compound, space group, case, method, remark, result, experiment
ScInGaN₃, P3m1, "(101̄0) biaxial strain, ε = -2.4%", WC, -, calculated E_gap 1.63 eV, -
ZrSiO4, P-4m2, -, MACE-MPA-0 (machine-learned potential), -, cell volume per atom 10.6 Å³/atom, ZrSiO4 (I41/amd): volume 10.94 Å³/atom (diffraction)
rock-salt magnesium selenide, -, "(111) biaxial strain, ε = +2.4%", GW (G0W0 from PBE), -, calculated E_gap 2.66 eV, "unstrained MgSe (zinc blende, F-43m): band gap 4.05 eV (300 K)"
SrZrO3, Pnma, -3% uniaxial strain along [010], LDA, -, me* 0.64 m_0, -
RhSBr, Pmmn, -, optB88-vdW, -, calculated E_gap 0.00 eV, -
wurtzite ZnTe, P63mc, "+3% biaxial strain in the (0001) plane, other dimensions held", PET-MAD-S 1.6 (machine-learned potential), -, strain energy Es 17.01 meV per atom; mean in-plane normal stress in the tension-positive convention 2.975 GPa, -
indium, Im3̄m, -, GGA-PBE, -, average DOS within approximately ±0.2 eV of the Fermi level 0.481 states/eV per atom; average Fermi velocity 14.35 10⁵ m/s; single-crystal elastic constant C11 34.60 GPa; single-crystal elastic constant C12 35.70 GPa; single-crystal elastic constant C44 9.27 GPa, -
SrGaGeH, P3m1, +2% biaxial strain in the (10-10) plane, r²SCAN, -, lowest zone-center optical phonon frequency (negative if imaginary) 107.1 1/cm, -
GaPb, R-3m, -, r²SCAN, -, average DOS within approximately ±0.2 eV of the Fermi level 0.434 states/eV per atom; average Fermi velocity 12.65 10⁵ m/s, -
CuZnSn2O6, R3, -, GGA-PBEsol, -, DOS at the Fermi level 0.481 states/eV per atom; electron spin polarization in an energy window around EF -100 %; largest on-site spin moment 0.616 μ_B, -
rock-salt ferrous oxide, -, "(001) biaxial strain, ε = -1%", LAK, -, average DOS within approximately ±0.2 eV of the Fermi level 0.558 states/eV per atom; average Fermi velocity 3.530 10⁵ m/s; electron spin polarization in an energy window around EF -99.99 %; largest on-site spin moment 3.694 μ_B, "FeO (Fm-3m): ordered moment 4.03 μB (for Fe, for the composition Fe₀.₉₉O, at 8 K, by neutron diffraction, on a powder)"
Ba2AgSb, Fm-3m, -, GGA-PBEsol, -, lowest zone-center optical phonon frequency (negative if imaginary) 57.78 1/cm, -
copper iron selenide, P3m1, "under biaxial strain of +1.5% in the (0001) plane, other dimensions fixed", GGA-PBE, -, average distance from each atom to its closest neighbor 2.399 angstrom; shortest Se nearest-neighbour distance 2.356 angstrom; distance from Se to its farthest first-shell neighbor 2.462 angstrom, -
YLuAl₂O₆, P3̄m1, -, GGA-PBE, -, calculated lowest direct bandgap 3.962 eV, -
YSc₂Al₂N₅, Imm2, -, PET-MAD-S 1.6+D3(BJ) (machine-learned potential), without LO-TO splitting, maximum zone-center phonon frequency (no LO-TO splitting) 757 1/cm, -
BaHfO2, R3m, -, SevenNet-0 (machine-learned potential), -, lowest zone-center optical phonon frequency (negative if imaginary) 49.23 1/cm, -
silicon dioxide, C2/c, uniaxial strain ∥ [010]: -1.5%, MACE-MPA-0+D3(BJ) (machine-learned potential), -, cell volume per atom 13.8 Å³/atom, unstrained SiO2 (C2/c): volume 17.22 Å³/atom (diffraction)
Ba2TiPbO6, P4/mmm, -, MACE-MPA-0 (machine-learned potential), -, single-crystal elastic constant C44 71.66 GPa; Poisson's ratio (Voigt–Reuss–Hill average) 0.266; polycrystalline longitudinal elastic wave velocity vl 5.699 km s⁻¹; polycrystalline shear wave velocity 3.219 km s⁻¹; elastic-constant Debye temperature TD 435.3 K, -
V₂MoS₆, P4₂/mnm, pressurized to 10 GPa, WC, -, average DOS within approximately ±0.4 eV of the Fermi level 0.654 states/eV per atom, -
CaSnCl₄, P4/nmm, pressurized to 1 GPa, rev-vdW-DF2, -, unit-cell parameter a 5.266 angstrom; lattice parameter c 10.62 angstrom; D_calc 3.389 g cm⁻³; average distance from each atom to its closest neighbor 2.739 angstrom; shortest Ca nearest-neighbour distance 2.878 angstrom; distance from Ca to its farthest first-shell neighbor 2.938 angstrom, -
WMoSSe₃, P3m1, -, SCAN, -, calculated E_gap 0.83 eV, -
tau-boride Hf₂Co₂₁B₆, -, -, GGA-PBE, -, largest on-site spin moment 1.630 μ_B, -
PbSiCSn, P3m1, -, optB86b-vdW, -, average DOS within approximately ±0.4 eV of the Fermi level 0.353 states/eV per atom, -
Na₂WTlF₆, Fm3̄m, -, PET-MAD-S 1.6 (machine-learned potential), -, lowest zone-center optical phonon frequency (negative if imaginary) -149.3 1/cm, -
InTaSe₄, P6̄m2, pressurized to 2 GPa, PBE+D3(BJ), -, cell volume per atom 21.7 Å³/atom, -
In₃PAsSb, Cm, "(001) biaxial strain, ε = +0.75%", GGA-PBE, -, cell volume per atom 30.9 Å³/atom, -
δ-TiH2, Fm-3m, -2.4% uniaxial strain along [111], PET-MAD-S 1.6 (machine-learned potential), -, cell volume per atom 7.2 Å³/atom, unstrained TiH2 (Fm-3m): volume 7.25 Å³/atom (diffraction)
CoMnAs₂, Pmn2₁, pressurized to 12 GPa, GGA-PBE, -, distance from Co to its farthest first-shell neighbor 2.832 angstrom; relative change in volume ΔV/V0 -7.120 %, -
sodium selenide, P6₃/mmc, lattice fixed to that of Na₂S, GGA-PBE, -, Hill shear modulus 14.55 GPa; isotropic Young's modulus in the Voigt–Reuss–Hill (VRH) scheme 38.93 GPa; single-crystal elastic constant C11 76.70 GPa; single-crystal elastic constant C12 58.14 GPa; single-crystal elastic constant C13 21.87 GPa, -
NbW₂Mo₃, C2/m, "under biaxial strain of +1.6% in the (010) plane, other dimensions fixed", r²SCAN, -, average distance from each atom to its closest neighbor 2.768 angstrom; shortest W nearest-neighbour distance 2.753 angstrom; distance from W to its farthest first-shell neighbor 2.801 angstrom, -
magnesium sulphate, Cmcm, shear strain of +3.6% between the [010] and [100] directions, GGA-PBE, -, average distance from each atom to its closest neighbor 1.574 angstrom; shortest O nearest-neighbour distance 1.466 angstrom; distance from O to its farthest first-shell neighbor 1.513 angstrom, -
Sc₂AgTiN₄, P6̄m2, -, GGA-PBEsol, -, D_calc 4.923 g cm⁻³; average distance from each atom to its closest neighbor 2.042 angstrom; unit-cell parameter a 3.576 angstrom; lattice parameter c 9.189 angstrom; mean distance between the titanium site and the 5 closest atoms 2.030 angstrom, -